AsGaIn2P2 in Imm2 by r2SCAN (remark: without LO-TO splitting) → highest-frequency Γ mode without LO–TO splitting 339 cm-1
Bi2I2OS in P-4m2 by r2SCAN+D4 (remark: without LO-TO splitting) → highest-frequency Γ mode without LO–TO splitting 343 cm-1
AlAs4Ga3 in Pm by PET-OMat-S+D3(BJ) (machine-learned potential) → volume per atom 22.9 Å³ per atom
KLaTe2 in R-3m, ε_[1-100] = +2%, uniaxial by PBE → computed min. direct gap 2.159 eV
GeSi3 in R3m, +3% biaxial strain in the (0001) plane, other dimensions held by Tersoff (force field) (remark: without LO-TO splitting) → highest-frequency Γ mode without LO–TO splitting 483 cm-1 [expt.: Si0.75Ge0.25 (diamond-type random alloy, Fd-3m): highest zone-centre phonon 502 cm⁻¹ (film, 300 K, Raman scattering)]
O4RuTi in Cmmm by revPBE → N(E) within ~0.2 eV of EF 0.573 states/eV per atom, spin polarization near EF -37.40 %, largest on-site spin moment 0.890 μB
HfMoN2 in P-3m1 by SevenNet-l3i5 (machine-learned potential) → second-order elastic constant C44 91.16 GPa, νH 0.372, longitudinal acoustic velocity (polycrystalline average) 6.553 km s⁻¹, transverse sound velocity vt of the polycrystalline aggregate 2.957 km s⁻¹, Debye temperature (elastic) 443.2 K
Ca2HfSnO6 in Amm2 by PBE → calculated density 5.638 g/cm³, mean distance to the closest neighbouring atom 2.114 Å, cell length a 4.088 Å, b 8.152 Å, lattice constant c 8.368 Å, ⟨dNN⟩ (Hf site, 5-fold coordination) 2.046 Å
Fe2PBr in R-3m, at 3 GPa by revTPSS (remark: doubtful) → N(E) within ~0.2 eV of EF 0.300 states/eV per atom, spin polarization near EF -44.59 %
Cd4Te3Se in P-43m, -3% biaxial strain in the (111) plane by PBE+D3(BJ) → volume per atom 32.4 Å³ per atom
ClTl in Pm-3m by r2SCAN → computed min. direct gap 2.509 eV [expt.: smallest direct gap 3.42 eV]
Co3FeMn2Ni6 in Pmm2 by MEAM (force field) → bulk elastic modulus 189 GPa
Ge7Si in P-43m by SevenNet-l3i5 (machine-learned potential) → formation energy 0.00 eV per atom
CuAl5 in P-3m1, -3% uniaxial strain along [0001] by r2SCAN → volume per atom 15.1 Å³ per atom
GaN3ScY in I4mm, fixed YScAlN3 cell by LDA → average electron effective mass 0.22 m_e
BaH2 in Fm-3m by PBE (remark: without LO-TO splitting) → highest-frequency Γ mode without LO–TO splitting 742 cm-1
tetragonal BaO3Ti in P4mm, ε_[001] = -0.5%, uniaxial by PBE → volume per atom 13.3 Å³ per atom [expt.: unstrained BaO3Ti (P4mm): volume 12.86 Å³/atom (diffraction)]
BiNaO6Ti2 in P4mm by LAK (remark: doubtful) → average electron effective mass 0.95 m_e
MoO12W3 in I4mm, (001) plane strained biaxially by -3% by PBEsol → E_strain 34.25 meV/atom, half-trace of the in-plane stress tensor (compression negative) -12.31 GPa
AlO6Sr2Ta in R-3 by PBEsol → formation energy -3.20 eV per atom
Mg6Sb3As in R-3m by PBEsol → formation energy -0.29 eV per atom
Cl3CuK in Pm-3m, fixed KCdCl3 cell by revPBE+D3(BJ) → N(E) within ~0.2 eV of EF 0.467 states/eV per atom, largest on-site spin moment 0.000 μB
CSi5 in P3m1 by PET-MAD-S 1.6 (machine-learned potential) → GH 63.06 GPa, Hill-averaged Young's modulus 157.7 GPa, second-order elastic constant C11 173.0 GPa, second-order elastic constant C12 53.72 GPa, second-order elastic constant C13 63.37 GPa, second-order elastic constant C33 262.0 GPa
BaCaO6Ti2 in P4/mmm, P4/mmm atomic arrangement with 33% mixed pairs by PBEsol → calculated density 5.144 g/cm³, mean distance to the closest neighbouring atom 2.096 Å
TiVCN in P4/mmm, on the lattice of TiNbCN by PBEsol → minimum optical phonon frequency ω_min at the Γ point (imaginary modes negative) 206.1 cm-1
O6RuSr2Ti in I4/m, (001) plane strained biaxially by +1.6% by MACE-MPA-0 (machine-learned potential) → volume per atom 12.7 Å³ per atom
PbSnAs2 in R3m, on the lattice of PbGeAs2 by PBE+D3(BJ) → N(E) within ~0.2 eV of EF 0.214 states/eV per atom, mean magnitude of the group velocity on the Fermi surface 3.828 10⁵ m/s
cubic perovskite BaO3Zr, Amm2 symmetry before relaxation by PBE (remark: doubtful: it includes the strain energy of another functional's geometry) → total energy with respect to the Pm-3m structure -0.02 meV/atom
O3SrZr in Amm2 by HSE06@PBE → computed E_gap 5.39 eV
CdMgO3Sn in Pmm2 by HSE06 → computed E_gap 1.28 eV
TiMo in R-3m by PBEsol → N(E) within ~0.2 eV of EF 1.237 states/eV per atom, mean magnitude of the group velocity on the Fermi surface 4.176 10⁵ m/s, total energy with respect to the Cmmm structure 267.9 meV/atom
Al3GaN6Y2 in Cm by PBEsol → calculated density 4.495 g/cm³, mean distance to the closest neighbouring atom 1.953 Å, cell length a 11.88 Å, b 3.330 Å, lattice constant c 7.854 Å, angle between the a and c axes of the conventional cell 101.1 °